Within PBEsol, MnFePtPd5 (space group #47) (in the MnFePtNi5 lattice) is found to have a density of states within about 0.2 eV of the Fermi level of 0.711 states/eV per atom, a spin polarisation near the Fermi level of -2.97 % and a largest spin moment on one atom of 3.396 μB.
Within r2SCAN, PdAuBi8 (space group #21) (biaxially strained by -3% in the (100) plane) is found to have a volume of 28.5 Å³ per atom.
Zn5S3Se2 (space group #160) (biaxially strained by +3% in the (10-10) plane) was studied in Stillinger-Weber (force field), where its volume equals 21.7 Å³ per atom.
As measured, FeCl2 (trigonal, R-3m) has a formation enthalpy of -342 kJ/mol, or -1.18 eV/atom. 1T-FeCl2 (space group P-3m1) (started as octahedral (1T)) was studied in rev-vdW-DF2, where its formation energy equals -0.84 eV per atom.
Within r2SCAN, a 2D slab of potassium fluoride is found to have an electron affinity of 0.36 eV.
When LiNbO3 (trigonal, R3c) is measured, the density is 4.65 g/cm³. Within PBEsol, lithium metaniobate (space group #33) is found to have a density of 4.671 g/cm³, a mean distance to the nearest neighbour of 1.914 Å, a lattice constant a of 5.380 Å, a lattice constant b of 5.139 Å, a lattice constant c of 7.604 Å and a shortest distance from Nb to another atom of 1.866 Å.
When CdO (Fm-3m) is measured, the bulk modulus is 147 GPa (powder, high-pressure X-ray diffraction). Within PET-OMat-S (machine-learned potential), CdO (space group Fm-3m) is found to have a bulk modulus of 122 GPa.
Experimentally, Mg (P63/mmc) has a volume of 23.79 Å³/atom (diffraction). Within PET-OMAD-S (machine-learned potential), fcc elemental magnesium is found to have a volume of 22.5 Å³ per atom.
Within PET-OMat-S (machine-learned potential), GaAl2Sb3 (space group #119) is found to have an elastic constant C44 of 36.61 GPa.
tetranickel nitride (space group #166) was studied in SevenNet-0 (machine-learned potential), where its formation energy equals 0.20 eV per atom.
CeCu3GaAl (space group #10) was studied in PET-OMat-S (machine-learned potential), where its bulk modulus equals 95 GPa.
Within PBE+U, Na2HfCr3O8 (space group #166) is found to have a lattice constant a of 6.191 Å and a lattice constant c of 15.36 Å.
Within PBE, YFe4As2 (space group P42/mnm) is found to have a formation energy of -0.43 eV per atom.
AsTaF8 (space group Cmmm) (at 1 GPa) was studied in PBE+D3(BJ), where its lattice constant a equals 5.835 Å, its lattice constant b equals 7.278 Å, its lattice constant c equals 6.781 Å, its density equals 4.704 g/cm³, its mean distance to the nearest neighbour equals 1.905 Å and its shortest distance from Ta to its first shell of neighbours equals 1.890 Å.
A 2D slab of SnPbSSe was studied in LDA (remark: doubtful), where its electron affinity equals 3.09 eV.
BaZnPF (space group #129) was studied in PBE+D3, where its electron effective mass equals 0.24 electron masses.